Computed values

Crystal	Space group	System	observed	Method	Result
W2As2Se	R-3m	-	-	r²SCAN+D3(BJ)	theoretical density 11.22 g/cm3; mean distance to the closest neighbouring atom 2.666 Å; a-axis lattice constant 3.079 Å; c-axis length 32.26 Å; mean bond length between the W site and its 3 nearest neighbours 2.568 Å
MgAlBr6	Fm-3m	-	-	DFT (r2SCAN)	theoretical density 3.277 g/cm3; mean distance to the closest neighbouring atom 2.499 Å; a-axis lattice constant 10.25 Å; mean bond length between the Mg site and its 6 nearest neighbours 2.645 Å
Dy2O2Se	P-3m1	-	a = 3.832 Å (single crystal, 100 K, single-crystal X-ray diffraction)	DFT (PBEsol)	theoretical density 8.605 g/cm3; mean distance to the closest neighbouring atom 2.393 Å; a-axis lattice constant 3.793 Å; c-axis length 6.751 Å; mean bond length between the Dy site and its 4 nearest neighbours 2.258 Å
Cr2Pd3Ir3	Fmmm	-	-	DFT (r2SCAN)	theoretical density 14.66 g/cm3; mean distance to the closest neighbouring atom 2.713 Å; a-axis lattice constant 7.668 Å; unit cell dimension b 7.677 Å; c-axis length 7.695 Å; mean bond length between the Pd site and its 12 nearest neighbours 2.715 Å
NiPt5Cu4	P4/mmm	-	-	DFT (r2SCAN)	theoretical density 15.95 g/cm3; mean distance to the closest neighbouring atom 2.626 Å; a-axis lattice constant 2.743 Å; c-axis length 17.82 Å; mean bond length between the Ni site and its 12 nearest neighbours 2.647 Å
In6P2AsSb3	P3m1	-	-	DFT (r2SCAN)	theoretical density 5.346 g/cm3; mean distance to the closest neighbouring atom 2.668 Å; a-axis lattice constant 4.420 Å; c-axis length 21.86 Å; mean bond length between the In site and its 4 nearest neighbours 2.719 Å
Be2NiPdO6	R3	-	-	hybrid DFT (HSE06)	theoretical density 4.971 g/cm3; mean distance to the closest neighbouring atom 1.655 Å; a-axis lattice constant 4.747 Å; c-axis length 14.33 Å; mean bond length between the Be site and its 6 nearest neighbours 2.156 Å
InLiO2	P63/mmc	-	-	hybrid DFT (HSE06)	theoretical density 4.758 g/cm3; mean distance to the closest neighbouring atom 1.873 Å; a-axis lattice constant 3.287 Å; c-axis length 11.47 Å; mean bond length between the In site and its 6 nearest neighbours 2.195 Å
MnAg6Pt2	Immm	antiferromagnetic order between adjacent (110) planes	-	DFT (PBEsol)	theoretical density 12.66 g/cm3; mean distance to the closest neighbouring atom 2.742 Å
BaAu4Bi4	I4/m	-	-	DFT (PBEsol)	theoretical density 11.95 g/cm3; mean distance to the closest neighbouring atom 2.852 Å; a-axis lattice constant 9.723 Å; c-axis length 5.177 Å; mean bond length between the Ba site and its 8 nearest neighbours 3.329 Å
FePd3Ni4	Immm	-	-	DFT (r2SCAN)	theoretical density 10.10 g/cm3; mean distance to the closest neighbouring atom 2.543 Å; a-axis lattice constant 3.627 Å; unit cell dimension b 3.732 Å; c-axis length 14.81 Å; mean bond length between the Pd site and its 12 nearest neighbours 2.621 Å
RhPb2	Fm-3m	-	-	DFT (r2SCAN)	theoretical density 11.84 g/cm3; mean distance to the closest neighbouring atom 2.867 Å; a-axis lattice constant 6.621 Å; mean bond length between the Pb site and its 4 nearest neighbours 2.867 Å
Sr2Al2Te5	P-3m1	-	-	r²SCAN+D3(BJ)	theoretical density 4.578 g/cm3; mean distance to the closest neighbouring atom 2.802 Å; a-axis lattice constant 4.412 Å; c-axis length 18.66 Å; mean bond length between the Sr site and its 6 nearest neighbours 3.235 Å
Ge2C3	C2/m	-	-	DFT (r2SCAN)	theoretical density 5.540 g/cm3; mean distance to the closest neighbouring atom 1.766 Å; a-axis lattice constant 15.83 Å; unit cell dimension b 3.135 Å; c-axis length 4.561 Å; lattice parameter β (conventional cell) 106.2 deg
CdCo2AsP	I4mm	-	-	DFT (PBEsol)	theoretical density 7.940 g/cm3; mean distance to the closest neighbouring atom 2.363 Å; a-axis lattice constant 3.951 Å; c-axis length 9.009 Å; mean bond length between the Cd site and its 16 nearest neighbours 3.012 Å
Zr2HgAl	Amm2	-	-	DFT (r2SCAN)	theoretical density 8.182 g/cm3; mean distance to the closest neighbouring atom 2.799 Å; a-axis lattice constant 4.285 Å; unit cell dimension b 3.423 Å; c-axis length 11.35 Å; smallest separation between any mercury atom and another atom 2.684 Å
WC-type VC	-	-	VC (cubic, Fm-3m): density = 5.71 g/cm³ (theoretical (fully dense))	DFT (r2SCAN)	theoretical density 5.625 g/cm3; mean distance to the closest neighbouring atom 2.112 Å; a-axis lattice constant 2.838 Å; c-axis length 2.664 Å; mean bond length between the V site and its 6 nearest neighbours 2.112 Å
SbBTe	R-3m	-	-	r²SCAN+rVV10	theoretical density 6.791 g/cm3; mean distance to the closest neighbouring atom 2.591 Å; a-axis lattice constant 3.164 Å; c-axis length 44.03 Å; mean bond length between the Te site and its 3 nearest neighbours 3.164 Å
Fe6Co2MnNi	I4mm	I4mm-type order, 71% pairs of dissimilar atoms	-	DFT (PBEsol)	theoretical density 8.597 g/cm3; mean distance to the closest neighbouring atom 2.413 Å; a-axis lattice constant 3.935 Å; c-axis length 28.27 Å
Cd3Hg5S4Se4	P3m1	-	-	DFT (r2SCAN)	theoretical density 6.732 g/cm3; mean distance to the closest neighbouring atom 2.591 Å; a-axis lattice constant 4.269 Å; c-axis length 27.89 Å; mean bond length between the Hg site and its 4 nearest neighbours 2.620 Å
Eu6Pt2Au	P-31m	-	-	DFT (PBEsol)	theoretical density 8.371 g/cm3; mean distance to the closest neighbouring atom 2.876 Å; a-axis lattice constant 7.152 Å; c-axis length 6.712 Å; mean bond length between the Eu site and its 3 nearest neighbours 2.905 Å
HfGe2SiO8	Cmmm	-	-	DFT (r2SCAN)	theoretical density 6.848 g/cm3; mean distance to the closest neighbouring atom 1.861 Å; a-axis lattice constant 6.209 Å; unit cell dimension b 6.387 Å; c-axis length 5.869 Å; mean bond length between the Hf site and its 6 nearest neighbours 2.037 Å
ReMo2PtTe8	P2/m	-	-	rev-vdW-DF2	theoretical density 8.665 g/cm3; mean distance to the closest neighbouring atom 2.719 Å; a-axis lattice constant 6.701 Å; unit cell dimension b 3.690 Å; c-axis length 12.36 Å; lattice parameter β (conventional cell) 91.57 deg
ordered Sn2CdS1.5Te1.5	Pm	-	-	DFT (PBEsol)	theoretical density 6.226 g/cm3; mean distance to the closest neighbouring atom 2.809 Å; a-axis lattice constant 7.124 Å; unit cell dimension b 4.203 Å; c-axis length 10.50 Å; lattice parameter β (conventional cell) 90.17 deg
Ti5WRu4	P4/mmm	-	-	DFT (r2SCAN)	theoretical density 9.333 g/cm3; mean distance to the closest neighbouring atom 2.662 Å; a-axis lattice constant 3.072 Å; c-axis length 15.60 Å; mean bond length between the Ti site and its 8 nearest neighbours 2.675 Å
PbS2	Pnma	-	-	DFT (r2SCAN)	theoretical density 5.505 g/cm3; mean distance to the closest neighbouring atom 2.360 Å; a-axis lattice constant 12.24 Å; unit cell dimension b 5.163 Å; c-axis length 5.180 Å; mean distance between the S site and its first-shell neighbors 2.737 Å
cubic perovskite SrTaO3	-	ε_biax = +4.5% in the (110) plane	-	DFT (r2SCAN)	theoretical density 7.649 g/cm3; mean distance to the closest neighbouring atom 2.183 Å; shortest Ta–neighbor distance in the first coordination shell 2.023 Å; maximum first-shell Ta–neighbour separation r_max 2.107 Å; strain component in the direction normal to (110) -3.966 %
CuAgCdSiSe2Te2	P1	-	-	DFT (r2SCAN)	theoretical density 5.636 g/cm3; mean distance to the closest neighbouring atom 2.472 Å; a-axis lattice constant 6.031 Å; unit cell dimension b 6.062 Å; c-axis length 7.157 Å; mean bond length between the Si site and its 4 nearest neighbours 2.426 Å
Cs2TiBr4I2	Immm	-	-	DFT (r2SCAN)	theoretical density 4.274 g/cm3; mean distance to the closest neighbouring atom 2.890 Å; a-axis lattice constant 7.941 Å; unit cell dimension b 7.943 Å; c-axis length 10.93 Å; mean bond length between the Cs site and its 12 nearest neighbours 3.943 Å
MgGeTe2	P4/mmm	-	-	DFT (r2SCAN)	theoretical density 5.525 g/cm3; mean distance to the closest neighbouring atom 2.979 Å; a-axis lattice constant 4.213 Å; c-axis length 5.964 Å; mean bond length between the Mg site and its 6 nearest neighbours 2.980 Å
SrMgSb	I4/mmm	-	-	DFT (r2SCAN)	theoretical density 4.353 g/cm3; mean distance to the closest neighbouring atom 3.194 Å; a-axis lattice constant 4.608 Å; c-axis length 16.79 Å; mean bond length between the Mg site and its 12 nearest neighbours 3.340 Å
NdCuCoP2	I-4m2	-	-	DFT (PBEsol)	theoretical density 7.588 g/cm3; mean distance to the closest neighbouring atom 2.421 Å; a-axis lattice constant 3.851 Å; c-axis length 9.701 Å; mean bond length between the Nd site and its 16 nearest neighbours 3.036 Å